Mo2S3Se (space group Pm) by PBEsol+DMFT => calculated band gap 0.86 eV [lab value: Mo2S3Se (alloy, P63/mmc): optical gap 1.79 eV (1 layer, photoluminescence)]
CuPN2 (space group I-42d), +0.75% uniaxial strain along [110] by r²SCAN (remark: without LO-TO splitting) => highest zone-center phonon 1026 cm-1
cubic CoCrFeSi (space group F-43m) by RPA@PBEsol (remark: doubtful: it includes the strain energy of another functional's geometry) => formation energy -0.17 eV/atom
tetragonal CuGaTe4Zn2 (space group I-42m), +0.8% biaxial strain in the (100) plane by HSE06 => volume 28.5 Å³/atom